Calculations on Ge3Si in P-4m2 with HSE06 hybrid DFT yield a computed Eg (direct) of 1.218 eV.
Calculations on GaSBr in Pmmn (ε_[010] = -2.4%, uniaxial) with revPBE+D3 yield a computed Eg (direct) of 1.380 eV.
Calculations on NaCaAsO4 in Pnma (+4.5% biaxial strain in the (001) plane, other dimensions held) with B3LYP yield a computed Eg (direct) of 5.438 eV.
Calculations on Mg2HfTiO6 in Pmm2 with RPBE yield a computed Eg (direct) of 3.084 eV.
With HSE06 hybrid DFT, we obtain for Pb2SnTiO6 in P4mm (initial space group Cm) a computed Eg (direct) of 3.494 eV.
With PBE0@PBE, we obtain for Lu2O2S in P-3m1 a computed Eg (direct) of 5.008 eV. When Lu2O2S (P-3m1) is measured, the optical gap is 4.48 eV (at an unstated temperature, by diffuse reflectance, on a powder).
With GW (G₀W₀@LDA), we obtain for wurtzite AlSb a computed Eg (direct) of 1.370 eV. In experiments on AlSb (F-43m), the smallest direct gap is 2.2 eV (Gamma-point gap).
Calculations on rocksalt SnSe in Fm-3m (ε_[001] = +1.5%, uniaxial) with HSE06 hybrid DFT yield a computed Eg (direct) of 0.243 eV. In experiments on unstrained SnSe (orthorhombic (GeS-type, Pnma)), the smallest direct gap is 1.07 eV (single crystal, 20 K, photoreflectance).
Calculations on GaAlN2 in P3m1 ((0001) biaxial strain, ε = +1%) with DFT-LDA yield a computed Eg (direct) of 2.605 eV.
Calculations on CuBiSbCl in P3m1 (1 GPa) with PBE+D3(BJ) yield a computed Eg (direct) of 0.648 eV.
Calculations on In4N3F3 in C2 with r2SCAN+D3(BJ) yield a computed Eg (direct) of 0.324 eV.
Calculations on K2GeWF12 in Cmmm with PBE0@PBE yield a computed Eg (direct) of 5.111 eV.
With GW (G₀W₀@PBE), we obtain for RuSi in P2_13 (constrained to the FeSi lattice) (remark: doubtful: the step to a band edge, which was taken from another method's bands, may not hold here) a computed Eg (direct) of 0.226 eV.
With GGA-PBE, we obtain for GaAl2N3 in P3m1 a computed Eg (direct) of 2.786 eV. Experiment gives GaAl2N3 (alloy, P63mc) a band gap of 4.87 eV (film, optical transmittance and reflectance).
With GGA-PBE, we obtain for Na2BaMgPNO8 in P3 (ε_[11-20] = +2.4%, uniaxial) a computed Eg (direct) of 4.413 eV.
With optB88-vdW, we obtain for SnO2 in P6_222 (6 GPa) (remark: doubtful: it relaxed to a cell whose proportions differ from the given one's by over 8%) a computed Eg (direct) of 1.575 eV. Measurements on SnO2 (P42/mnm) at ambient pressure find a band gap of 3.5 eV (approximate).
With HSE06 hybrid DFT, we obtain for MgZnTe2 in P3m1 a computed Eg (direct) of 2.092 eV.
With r2SCAN meta-GGA, we obtain for SnGe2SiO8 in Imm2 (12 GPa) a computed Eg (direct) of 3.147 eV.
Calculations on InNbO4 in P-4m2 (2 GPa) with GW (G₀W₀@PBE) yield a computed Eg (direct) of 3.414 eV.
With PBEsol0, we obtain for Bi2S3 in R-3m (under biaxial strain of +1.5% in the (0001) plane, other dimensions fixed) a computed Eg (direct) of 1.926 eV. In the lab, Bi2S3 (Pnma) shows a smallest direct gap of 1.7 eV (electrodeposited film).
Calculations on Pb4Nb2O9 in P-3m1 with PBE0@PBE yield a computed Eg (direct) of 4.489 eV.
Calculations on W2S3Se in P2/m with HSE06@PBE yield a computed Eg (direct) of 1.946 eV.
With GGA-PBE, we obtain for ScGe2NbO8 in I-4 a computed Eg (direct) of 3.001 eV.
Calculations on HfZrSi2O8 in I-4 with HSE06@PBE yield a computed Eg (direct) of 6.719 eV.
With HSE06@PBE, we obtain for HfSi3O8 in R3m (constrained to the GeSi3O8 lattice) a computed Eg (direct) of 6.202 eV.
Calculations on an isolated sheet of GaSe (uniaxially strained by +1% along a shortest lattice vector) with GGA-PBEsol yield a computed Eg (direct) of 2.120 eV.
With GW (G₀W₀@PBE), we obtain for rutile TiO2 in P4_2/mnm ((001) biaxial strain, ε = +1.2%) a computed Eg (direct) of 3.208 eV. Measurements on unstrained TiO2 (rutile, P42/mnm) find a smallest direct gap of 3.2 eV.
With DFT-LDA, we obtain for In4ScAlN6 in P3m1 (at 20 GPa) a computed Eg (direct) of 0.943 eV.
With GGA-PBEsol, we obtain for ScCd2InO5 in P63/mmc a computed Eg (direct) of 0.874 eV.
Calculations on TiSn2S2Se4 in P3m1 (+1% uniaxial strain along [11-20]) with HSEsol (remark: doubtful: the step to a band edge, which was taken from another method's bands, may not hold here) yield a computed Eg (direct) of 0.819 eV.
With PBE0, we obtain for TeSnO4 in Cmmm a computed Eg (direct) of 3.420 eV.
With PBE0@PBE, we obtain for Ta2O5 in Pmm2 ((001) biaxial strain, ε = -2%) a computed Eg (direct) of 5.170 eV. Experimentally, unstrained Ta2O5 (Amm2) has a band gap of 4.0 eV (powder, diffuse reflectance).